{"formula": "NaLiTiCrSe₄", "sg": "#10", "case": "1 + 1 superlattice", "xc": "MACE-MPA-0 (machine-learned potential)", "Voigt–Reuss–Hill shear modulus [GPa]": 26.69, "isotropic Young's modulus in the Voigt–Reuss–Hill (VRH) scheme [GPa]": 67.42, "highest Γ-point phonon frequency of the simulation cell [cm-1]": 250.0, "Poisson's ratio (Hill)": 0.263, "longitudinal acoustic velocity (polycrystalline average) [km/s]": 4.258, "speed of sound (shear waves, polycrystal) [km/s]": 2.414}
{"formula": "ordered Cr₂As₀.₅P₀.₅", "sg": "#123", "case": "1 + 1 superlattice", "xc": "PBEsol+SOC", "remark": "not the ground state", "density of states N(E) averaged over approximately EF ± 0.4 eV [states/eV per atom]": 1.225, "highest spin moment of any atom [μ_B]": 1.699, "maximum on-site orbital magnetic moment (absolute value) [μ_B]": 0.005}
{"formula": "AgGaSeS", "sg": "#25", "case": "3 + 3 superlattice", "xc": "DFT-PBEsol", "mean atomic volume [Å^3/atom]": 22.6}
{"formula": "La₂NiPtCu₄", "sg": "#7", "case": "2 + 2 superlattice", "xc": "DFT-PBEsol", "formation energy from the elements [eV per atom]": -0.32}
{"formula": "CaPb2Se3", "sg": "Immm", "xc": "M08-SO", "computed electronic band gap [eV]": 3.40}
{"formula": "Ti₄Fe₂IrRh", "sg": "#123", "case": "1 + 1 superlattice", "xc": "DFT (r2SCAN)", "magnetization M [μB per atom]": 0.20}
{"formula": "BaSrCd₂Sb₄", "sg": "#99", "case": "3 + 3 superlattice", "xc": "PET-OMAD-S (machine-learned potential)", "formation energy from the elements [eV per atom]": -0.60}
{"formula": "aluminium selenide", "sg": "#44", "lab value": "Al2Se3 (phase not stated): cohesive energy 3.93 eV per atom (heats of formation)", "xc": "AFQMC", "cohesion energy [eV per atom]": 4.046}
{"formula": "TaMoRhCu₅", "sg": "#8", "case": "2 + 2 superlattice", "xc": "DFT (LDA)", "density of states N(E) averaged over approximately EF ± 0.4 eV [states/eV per atom]": 0.797}
{"formula": "PbSe2", "sg": "I4/mcm", "xc": "hybrid DFT (HSE06)", "computed electronic band gap [eV]": 0.21}
{"formula": "BaLa2O2", "sg": "I4/mmm", "xc": "SOGGA", "formation energy from the elements [eV per atom]": -2.22}
{"formula": "CoIrPt₂Cu₂", "sg": "#12", "case": "1 + 1 superlattice", "xc": "MACE-MPA-0 (machine-learned potential)", "Debye temperature (elastic) [K]": 328.9}
{"formula": "TiNi2Al2", "sg": "R3m", "xc": "DFT-PBEsol", "formation energy from the elements [eV per atom]": -0.29}
{"formula": "MgSnSi₂O₆", "case": "two-dimensional crystal", "xc": "DFT (LDA)", "remark": "doubtful: it includes the strain energy of another functional's geometry", "formation energy from the elements [eV per atom]": -2.62}
{"formula": "boron monoselenide", "case": "two-dimensional crystal, two layers, parallel, Se over B", "xc": "r2SCAN+D3(BJ)", "VBM depth below vacuum [eV]": 5.58}
{"formula": "Sr2GaNbO6", "sg": "Fm-3m", "xc": "SevenNet-0 (machine-learned potential)", "formation energy from the elements [eV per atom]": -2.67}
{"formula": "TiVB2", "sg": "Pmc21", "case": "1 + 1 superlattice", "xc": "vdW-DF2", "density of states N(E) averaged over approximately EF ± 0.4 eV [states/eV per atom]": 0.446}
{"formula": "Pt₂CuAl₃", "sg": "#65", "xc": "PET-OMat-S (machine-learned potential)", "Voigt–Reuss–Hill shear modulus [GPa]": 43.65, "isotropic Young's modulus in the Voigt–Reuss–Hill (VRH) scheme [GPa]": 119.8, "highest Γ-point phonon frequency of the simulation cell [cm-1]": 322.4, "Poisson's ratio (Hill)": 0.373, "longitudinal acoustic velocity (polycrystalline average) [km/s]": 4.557, "speed of sound (shear waves, polycrystal) [km/s]": 2.053}
{"formula": "Sr₂MgH₆", "sg": "#164", "xc": "DD-RSH-CAM", "computed electronic band gap [eV]": 4.27}
{"formula": "NbVFe", "sg": "#59", "case": "2 + 2 superlattice", "xc": "DFT-PBEsol", "ρ [g cm⁻³]": 8.225, "⟨dNN⟩ [angstrom]": 2.503, "lattice parameter a [angstrom]": 2.862, "lattice parameter b [angstrom]": 8.967, "lattice parameter c [angstrom]": 6.284, "average bond length from V to its 14 closest atoms [angstrom]": 2.733}
{"formula": "Cu₂SnSTe₂", "sg": "#44", "xc": "PET-OMat-S (machine-learned potential)", "Voigt–Reuss–Hill shear modulus [GPa]": 19.30, "isotropic Young's modulus in the Voigt–Reuss–Hill (VRH) scheme [GPa]": 51.42, "highest Γ-point phonon frequency of the simulation cell [cm-1]": 258.8, "Poisson's ratio (Hill)": 0.332, "longitudinal acoustic velocity (polycrystalline average) [km/s]": 3.697, "speed of sound (shear waves, polycrystal) [km/s]": 1.853}
{"formula": "Co2GaGe", "sg": "Fm-3m", "xc": "hybrid DFT (HSE06)", "density of states N(E) averaged over approximately EF ± 0.4 eV [states/eV per atom]": 0.250, "spin polarization near the Fermi level [%]": -8.09, "highest spin moment of any atom [μ_B]": 1.050}
{"formula": "2H-SiC", "sg": "P63mc", "lab value": "volume 10.34 Å³/atom (diffraction)", "xc": "GFN1-xTB (tight binding)", "mean atomic volume [Å^3/atom]": 11.3}
{"formula": "AuCO3", "sg": "R-3c", "xc": "DFT-PBEsol", "density of states N(E) averaged over approximately EF ± 0.4 eV [states/eV per atom]": 0.513}
{"formula": "CsRbCu₂SSe", "sg": "#8", "case": "2 + 2 superlattice", "xc": "hybrid DFT (HSE06)", "formation energy from the elements [eV per atom]": -0.87}
{"formula": "IrPb₂", "sg": "#225", "xc": "DFT-PBEsol", "mean atomic volume [Å^3/atom]": 23.9}
{"formula": "MnFeCoGa", "sg": "Pmm2", "case": "2 + 2 superlattice", "xc": "DFT (r2SCAN)", "computed electronic band gap [eV]": 0.00}
{"formula": "V6AlGa", "sg": "Pm-3", "case": "1 + 1 superlattice", "xc": "AM05", "density of states N(E) averaged over approximately EF ± 0.4 eV [states/eV per atom]": 1.474, "highest spin moment of any atom [μ_B]": 0.000}
{"formula": "WRu₂In", "sg": "#225", "xc": "v2-sregTM", "density of states N(E) averaged over approximately EF ± 0.4 eV [states/eV per atom]": 1.192}
{"formula": "Cr4AlGa", "sg": "P4/nmm", "case": "2 + 2 superlattice", "xc": "DFT (r2SCAN)", "remark": "doubtful: the cells may be in different spin or electronic states, so their differences needn't come from the stated change", "isotropic Young's modulus in the Voigt–Reuss–Hill (VRH) scheme [GPa]": 288.3}
{"formula": "A15 Mo3Si", "sg": "Pm-3n", "lab value": "formation enthalpy -125 kJ/mol (give or take 0.016, at 298 K, by combustion calorimetry)", "xc": "DFT-PBEsol", "formation energy from the elements [eV per atom]": -0.37}
{"formula": "FrCsPtH₂", "sg": "#107", "case": "3 + 3 superlattice", "xc": "DFT-PBEsol", "electron effective mass m* [m0]": 0.38}